DFT results

1. VTaC (P-3m1): MACE-MPA-0 (machine-learned potential) lowest optical phonon at the zone centre (negative if imaginary) 78.66 cm⁻¹
2. HfVO4 (R-3m): PBEsol volume 9.6 Å³/atom
3. KCuNbN2 (P-4m2), +1.6% biaxial strain in the (100) plane, other dimensions held: PBE density of states within about 0.2 eV of the Fermi level 0.592 states/eV per atom, energy relative to the unstrained cell 3.733 meV/atom, mean in-plane stress, positive in tension 1.907 GPa
4. w-boron nitride (P6_3mc): r2SCAN (remark: without LO-TO splitting) highest zone-center phonon frequency 1145 cm-1; vs lab value: BN (hexagonal, P63/mmc): highest zone-centre phonon 1370 cm⁻¹ (Lorentz oscillator parameters from literature infrared data)
5. Zn5CdS6 (P3m1), +3% biaxial strain in the (0001) plane: HSE06@PBE calculated smallest direct gap 2.508 eV
6. MoW2N3 (Amm2), -1.5% biaxial strain in the (010) plane: PBE lattice constant a 2.844 Å, lattice constant b 2.903 Å, lattice constant c 14.71 Å, density 13.82 g/cm³, mean distance to the nearest neighbour 2.168 Å, shortest distance from N to its first shell of neighbours 2.142 Å
7. Ta2W (P-3m1), on the lattice of WMo2: PBE density of states within about 0.2 eV of the Fermi level 0.867 states/eV per atom
8. ordered Ga0.5Al0.5P (P-4m2): PBEsol static dielectric constant 11.6
9. TaBa2ScO6 (P4/mmm), P4/mmm order with 67% unlike pairs: LDA (remark: doubtful: it includes the strain energy of another functional's geometry) energy relative to the Pmm2 order -34.31 meV/atom
10. Y3GaN4 (P-43m): PET-OMAD-S (machine-learned potential) bulk modulus 124 GPa
11. LuYLa4O9 (Cm): PBEsol (remark: doubtful) hole mass (harmonic mean over directions) 2.317 m_e
12. Mo3TaS6Te2 (P-6m2): PBE+D3(BJ) formation energy -0.82 eV/atom
13. WMg6TeO12 (R-3): PBE0@PBE calculated smallest direct gap 6.107 eV
14. TiFeLaPbO6 (F-43m): r2SCAN formation energy -2.65 eV/atom
15. AlGa5P6 (C222), +2.4% biaxial strain in the (001) plane, other dimensions held: r2SCAN hole mass (harmonic mean over directions) 0.254 m_e, energy relative to the unstrained cell 14.03 meV/atom, mean in-plane stress, positive in tension 4.381 GPa
16. Li6NCl3 (I4/m): PBE mean electron effective mass 0.43 m_e
17. MoWS2Se2 (P-6m2): r2SCAN+D3(BJ) (remark: doubtful) mean electronic relative permittivity 12.10
18. AlCu (P4/mmm): r2SCAN lowest optical phonon at the zone centre (negative if imaginary) 247.7 cm⁻¹
19. HfSe2O6 (P21/c): PBE calculated band gap 4.23 eV
20. NbWSi4 (C2/m), +1.5% biaxial strain in the (100) plane: PET-OMat-S (machine-learned potential) volume 14.6 Å³/atom
21. layered hexagonal aluminum nitride, -1.5% biaxial strain in the (10-10) plane: HSE06@PBE calculated band gap 4.70 eV; vs lab value: unstrained AlN (adamantine, P63mc): band gap 6.2 eV (300 K)
22. AlGaS3 (Cm): MACE-MPA-0 (machine-learned potential) lowest optical phonon at the zone centre (negative if imaginary) 70.35 cm⁻¹
23. niobium ditelluride (R3m): r2SCAN+rVV10 lowest optical phonon at the zone centre (negative if imaginary) 100.0 cm⁻¹
24. AlBP2 (P1), Cm order: HSE06@PBE calculated band gap 1.23 eV